Calculated properties

crystal  space group  case  method  result  experimental value
IrSn2  Fm-3m, No. 225  -  r²SCAN  lattice constant a 6.368 angstrom; ρ 11.05 g/cm3; average distance from each atom to its closest neighbor 2.758 angstrom; average distance between Ir and its 8 nearest neighbours 2.758 angstrom  a = 6.338 Å (fluorite type)
Nb3MoRu2  Cmmm  -  r²SCAN  lattice constant a 4.484 angstrom; lattice constant b 13.48 angstrom; lattice constant c 3.183 angstrom; ρ 9.955 g/cm3; average distance from each atom to its closest neighbor 2.737 angstrom; shortest bond length from Nb to its first coordination sphere 2.723 angstrom  -
InAlP2  P-4m2  -  r²SCAN  lattice constant a 4.018 angstrom; lattice constant c 11.40 angstrom; ρ 3.677 g/cm3; average distance from each atom to its closest neighbor 2.443 angstrom; shortest bond length from In to its first coordination sphere 2.528 angstrom; maximum first-shell bond length around indium 2.538 angstrom  -
CaMg2P2  P-3m1, No. 164  ε_[0001] = -3.6%, uniaxial  r²SCAN  lattice constant a 4.257 angstrom; lattice constant c 6.701 angstrom; ρ 2.378 g/cm3; average distance from each atom to its closest neighbor 2.651 angstrom; shortest bond length from Ca to its first coordination sphere 2.979 angstrom; maximum first-shell bond length around calcium 2.979 angstrom  -
MgCd4S5  R3m  -1.2% biaxial strain in the (11-20) plane  HSE06  lattice constant a 4.107 angstrom; lattice constant c 49.97 angstrom; ρ 4.279 g/cm3; average distance from each atom to its closest neighbor 2.504 angstrom; shortest bond length from Cd to its first coordination sphere 2.528 angstrom; maximum first-shell bond length around cadmium 2.538 angstrom  -
LiHClBr  Cm, No. 8  -  r²SCAN  lattice constant a 7.132 angstrom; lattice constant b 4.150 angstrom; lattice constant c 7.088 angstrom; ρ 2.255 g/cm3; average distance from each atom to its closest neighbor 1.845 angstrom; mean nearest-neighbor distance d_NN(Cl) 1.318 angstrom  -
La2O2Te  I4/mmm, No. 139  ε_[110] = +1.5%, uniaxial  r²SCAN  lattice constant a 4.152 angstrom; lattice constant c 13.09 angstrom; ρ 6.439 g/cm3; average distance from each atom to its closest neighbor 2.628 angstrom; shortest bond length from Te to its first coordination sphere 3.582 angstrom; maximum first-shell bond length around tellurium 4.454 angstrom  unstrained La2O2Te (I4/mmm): a = 4.113, c = 13.08 Å (diffraction)
Fr5HBr4  I4/m, No. 87  -  r²SCAN  lattice constant a 11.54 angstrom; lattice constant c 7.376 angstrom; ρ 4.856 g/cm3; average distance from each atom to its closest neighbor 3.519 angstrom; average distance between Fr and its 6 nearest neighbours 3.668 angstrom  -
ordered Ge0.5Si0.5O2  C2221, No. 20  -  HSE06  lattice constant a 7.161 angstrom; lattice constant b 7.169 angstrom; lattice constant c 7.082 angstrom; ρ 3.009 g/cm3; average distance from each atom to its closest neighbor 1.636 angstrom  -
P4Te3  R-3m  at 1.5 GPa  r2SCAN+D3(BJ)  lattice constant a 3.793 angstrom; lattice constant c 36.18 angstrom; ρ 5.599 g/cm3; average distance from each atom to its closest neighbor 2.642 angstrom; average distance from the P site to its first coordination shell 2.656 angstrom  -
Mg3ZnSeTe3  Cm, No. 8  (100) biaxial strain, ε = -0.75%  HSE06  lattice constant a 14.77 angstrom; lattice constant b 4.389 angstrom; lattice constant c 7.607 angstrom; ρ 4.100 g/cm3; average distance from each atom to its closest neighbor 2.635 angstrom; shortest bond length from Se to its first coordination sphere 2.516 angstrom  -
AlSCl  R3m, No. 160  -  r2SCAN+D3(BJ)  lattice constant a 3.613 angstrom; lattice constant c 18.26 angstrom; ρ 2.280 g/cm3; average distance from each atom to its closest neighbor 2.150 angstrom  AlSCl (orthorhombic): density 1.87 g/cm³
Zr3C2  R3m  -  GGA-PBEsol  lattice constant a 3.317 angstrom; lattice constant c 24.14 angstrom; ρ 6.449 g/cm3; average distance from each atom to its closest neighbor 2.261 angstrom  -
CaRhCoP2  I-4m2, No. 119  -  r²SCAN  lattice constant a 3.963 angstrom; lattice constant c 9.544 angstrom; ρ 5.845 g/cm3; average distance from each atom to its closest neighbor 2.462 angstrom  -
Mg2Pb3S3Se2  R-3m  -  HSE06  lattice constant a 4.054 angstrom; lattice constant c 50.65 angstrom; ρ 6.388 g/cm3; average distance from each atom to its closest neighbor 2.820 angstrom  -
CuHg2AlS4  I-4, No. 82  -  r²SCAN  lattice constant a 5.649 angstrom; lattice constant c 10.94 angstrom; ρ 5.900 g/cm3; average distance from each atom to its closest neighbor 2.349 angstrom  -